Tb2Ni6Ge5 [I4/mmm] by DFT-PBE => volume per atom 16 Å³ per atom
cubic CsPbBr3 [Pm-3m], -1.5% biaxial strain parallel to (111) by DFT-PBEsol => volume per atom 40 Å³ per atom; vs expt.: unstrained CsPbBr3 (Pm-3m): volume = 40.45 Å³/atom (diffraction)
Mg2Co3O5 [I-4m2] by SevenNet-0 (machine-learned potential) => volume per atom 12 Å³ per atom
VFeC [P3m1], pressure: 8 GPa by DFT-PBEsol => volume per atom 9 Å³ per atom
Ge3Si3N8 [R-3m] by DFT-PBE => volume per atom 9 Å³ per atom
BiSb3Se6 [R3m], -4.5% biaxial strain parallel to (0001) by PET-OMat-S+D3(BJ) (machine-learned potential) => volume per atom 26 Å³ per atom
γ-TiAl [P4/mmm] by DFT-PBE => volume per atom 16 Å³ per atom
InScO3 [R3c], pressure: 15 GPa by CHGNet 0.3.0 (machine-learned potential) => volume per atom 12 Å³ per atom
CsCl-type TiCu, initial symmetry P4/mmm by SevenNet-0 (machine-learned potential) => volume per atom 15 Å³ per atom; vs expt.: TiCu (P4/mmm): volume = 14.08 Å³/atom (diffraction)
PdAuCu2Sn2 [Fmm2] by PET-OMAD-S (machine-learned potential) => volume per atom 17 Å³ per atom
Cu2Cd3P10 [R3m] by PET-OMat-S (machine-learned potential) => volume per atom 20 Å³ per atom
Ba2TiZrO6 [P4/mmm] by DFT-r2SCAN => volume per atom 14 Å³ per atom
WRuSi4 [C2/m] by PET-MAD-S 1.6 (machine-learned potential) => volume per atom 13 Å³ per atom
Fe2Co3Ni3 [P-4m2], +1.5% biaxial strain parallel to (001) by MACE-MPA-0 (machine-learned potential) => volume per atom 11 Å³ per atom
CaAgIn10 [P6/mmm] by PET-OMAD-S (machine-learned potential) => volume per atom 28 Å³ per atom
Sc4ZnPb [P-6m2] by DFT-PBEsol => volume per atom 21 Å³ per atom
AuCuSn8 [C222], -1% uniaxial strain along [010] by DFT-PBE (remark: doubtful: the k-mesh, or the interpolation on it, may be too coarse) => volume per atom 25 Å³ per atom
HgCd2STe2 [P3m1] by DFT-PBE => volume per atom 33 Å³ per atom
Rb2TeO3 [C2/m] by DFT-PBEsol => volume per atom 23 Å³ per atom; vs expt.: volume = 22.73 Å³/atom (diffraction)
ideal β-cristobalite GeO2 by rigid-ion Morse (force field) => volume per atom 21 Å³ per atom; vs expt.: GeO2 (P42/mnm): volume = 9.23 Å³/atom (diffraction)
AlTaO4 [C2/m] by DFT-PBE => volume per atom 12 Å³ per atom; vs expt.: volume = 11.73 Å³/atom (diffraction)
CoSbS [P213], -0.8% biaxial strain parallel to (001) by DFT-PBEsol => volume per atom 16 Å³ per atom; vs expt.: unstrained CoSbS (Pmn21): volume = 17.15 Å³/atom (diffraction)
D022 TiAl3 by DFT-r2SCAN => volume per atom 16 Å³ per atom
TaW2N3 [P-3m1] by DFT-PBEsol => volume per atom 10 Å³ per atom
Sn2Si3Ge5 [Imm2], [010] axis strained uniaxially by +1.5% by vdW-DF-cx => volume per atom 25 Å³ per atom
wurtzite InAs [P63mc], -0.5% biaxial strain in the (0001) plane by DFT-r2SCAN => volume per atom 28 Å³ per atom; vs expt.: unstrained InAs (F-43m): volume = 27.79 Å³/atom (diffraction)
Pb2AlTaO6 [P4/mmm] by PET-OMat-S+D3(BJ) (machine-learned potential) => volume per atom 12 Å³ per atom
PdPt3Ni4Si8 [Pm] by DFT-PBE => volume per atom 14 Å³ per atom
BaHfTi2O7 [Imma], pressure: 4 GPa by DFT-PBEsol => volume per atom 12 Å³ per atom
PdNiGe2 [Pmc21] by DFT-r2SCAN => volume per atom 15 Å³ per atom
NiCdO4 [Imma] by PET-OMAD-S (machine-learned potential) => volume per atom 14 Å³ per atom
ZrTiN2 [R-3m] by DFT-PBE => volume per atom 11 Å³ per atom